Simulation summary

In the lab, Fe4N (P-43m) shows a volume of 10.89 Å³/atom (diffraction). We ran r2SCAN0 on roaldite (tetrairon mononitride) and found that its volume per atom is 11.1 Å3/atom.

When PdGa (P213) is measured, the volume is 14.68 Å³/atom (295 K, diffraction). When PdGa [P2₁3] is calculated with MACE-MPA-0 (a learned potential that was trained on PBE), at its own relaxed structure and not DFT's, the volume per atom is 15.2 Å3/atom.

Experiment gives TlAsS2 (P21/c) a volume of 25.65 Å³/atom (diffraction). We ran LDA on lorándite TlAsS₂ and found that its volume per atom is 23.4 Å3/atom.

Experimentally, Al (Fm-3m) has a volume of 16.41 Å³/atom (diffraction). We ran RPBE on Al [Fm-3m] and found that its volume per atom is 16.8 Å3/atom.

When titanium tin carbide MAX phase [P6₃/mmc] is calculated with BEEF-vdW, the volume per atom is 15.1 Å3/atom.

In the lab, HgSb4S8 (C2/c) shows a volume of 24.23 Å³/atom (diffraction). We ran r2SCAN0 on livingstonite HgSb₄S₈ and found that its volume per atom is 26.3 Å3/atom.

When Ni₂TiIn [Fm3̄m] is calculated with r2SCAN+D4, the volume per atom is 13.8 Å3/atom.

Experimentally, Ir (Fm-3m) has a volume of 14.15 Å³/atom (diffraction). When fcc iridium [Fm3̄m] is calculated with vdW-DF2, the volume per atom is 15.8 Å3/atom.

Experiment gives Na2SO3 (P-3) a volume of 13.10 Å³/atom (diffraction). When Na₂SO₃ (disodium sulfite) [P3̄] is calculated with rVV10, the volume per atom is 13.2 Å3/atom.

Experimentally, VBO3 (R-3c) has a volume of 8.64 Å³/atom (diffraction). We ran r2SCAN+rVV10 on calcite-type VBO3 [R-3c] and found that its volume per atom is 8.9 Å3/atom.

Experiment gives Ta2C (P-3m1) a volume of 13.77 Å³/atom (293 K, diffraction). When anti-CdI2-type ditantalum carbide is calculated with LDA, the volume per atom is 13.4 Å3/atom.

Measurements on SrO2 (I4/mmm) find a volume of 13.76 Å³/atom (diffraction). When SrO₂ (strontium dioxide) [I4/mmm] is calculated with rev-vdW-DF2, the volume per atom is 14.0 Å3/atom.

When CrP₄ (chromium tetraphosphide) [C2/c] is calculated with BEEF-vdW, the volume per atom is 15.2 Å3/atom.

When Cs2Cd3Te4 (Ibam) is measured, the volume is 37.08 Å³/atom (diffraction). When Cs₂Cd₃Te₄ [Ibam] is calculated with rVV10, the volume per atom is 39.1 Å3/atom.

Experiment gives Sb2O5 (C2/c) a volume of 11.37 Å³/atom (diffraction). We ran vdW-DF2 on Sb₂O₅ (antimonic oxide) [C2/c] and found that its volume per atom is 12.8 Å3/atom.

Experimentally, Co2MnSi (Fm-3m) has a volume of 11.09 Å³/atom (diffraction). When Heusler Co₂MnSi [Fm3̄m] is calculated with PBEsol, the volume per atom is 10.8 Å3/atom.

Experimentally, Na2WO4 (Fd-3m) has a volume of 13.59 Å³/atom (298 K, diffraction). When Na2WO4 [Fd-3m] is calculated with RPBE, the volume per atom is 14.9 Å3/atom.

As measured, Ce6Si4S17 (P-1) has a volume of 23.41 Å³/atom (diffraction). When Ce₆Si₄S₁₇ [P1̄] is calculated with PBE+D3, the volume per atom is 22.8 Å3/atom.

In experiments on MgGa2S4 (C2/c), the volume is 20.81 Å³/atom (diffraction). We ran PBEsol on MgGa₂S₄ (magnesium gallium sulfide) [C2/c] and found that its volume per atom is 20.7 Å3/atom.

Experimentally, TiAu2 (I4/mmm) has a volume of 16.74 Å³/atom (diffraction). When TiAu₂ [I4/mmm] is calculated with PBEsol, the volume per atom is 16.4 Å3/atom.

When BaMn₂Sb₂ [I4/mmm] is calculated with PBE0, the volume per atom is 28.9 Å3/atom.

In experiments on AsI3 (R-3), the volume is 40.19 Å³/atom (diffraction). When AsI₃ (arsenous iodide) [R3̄] is calculated with r2SCANh, the volume per atom is 43.5 Å3/atom.

We ran MS2 on PrPt [Pnma] and found that its volume per atom is 23.8 Å3/atom.

Experimentally, CdIn2O4 (Fd-3m) has a volume of 13.75 Å³/atom (diffraction). We ran B3LYP on spinel cadmium indium oxide and found that its volume per atom is 14.3 Å3/atom.

In experiments on CrSi2 (P6222), the volume is 12.02 Å³/atom (diffraction). We ran BEEF-vdW on C40 CrSi2 [P6222] and found that its volume per atom is 11.8 Å3/atom.

As measured, Na2B4O7 (P-1) has a volume of 11.34 Å³/atom (298 K, diffraction). When alpha-anhydrous sodium tetraborate [P1̄] is calculated with PBE, the volume per atom is 11.9 Å3/atom.

In experiments on Sr2SnSe5 (P21212), the volume is 26.99 Å³/atom (293 K, diffraction). We ran HSE06+D3 on Sr₂SnSe₅ [P2₁2₁2] and found that its volume per atom is 25.7 Å3/atom.

In the lab, TlSbS2 (P-1) shows a volume of 26.66 Å³/atom (diffraction). We ran LAK on weissbergite (thallium antimony disulfide) (remark: it relaxed far from the starting structure) and found that its volume per atom is 30.8 Å3/atom.

As measured, CeIn3 (Pm-3m) has a volume of 25.80 Å³/atom (diffraction). We ran r2SCAN+D4 on CeIn₃ [Pm3̄m] and found that its volume per atom is 25.6 Å3/atom.

We ran r²SCAN on CsCl-type TiCo and found that its volume per atom is 13.3 Å3/atom.

We ran optB88-vdW on B20 RuGe [P2₁3] and found that its volume per atom is 14.7 Å3/atom.

Measurements on Cs2AgF4 (I4/mmm) find a volume of 21.27 Å³/atom (diffraction). When Cs2AgF4 [Cmce] is calculated with PBE0, the volume per atom is 22.1 Å3/atom.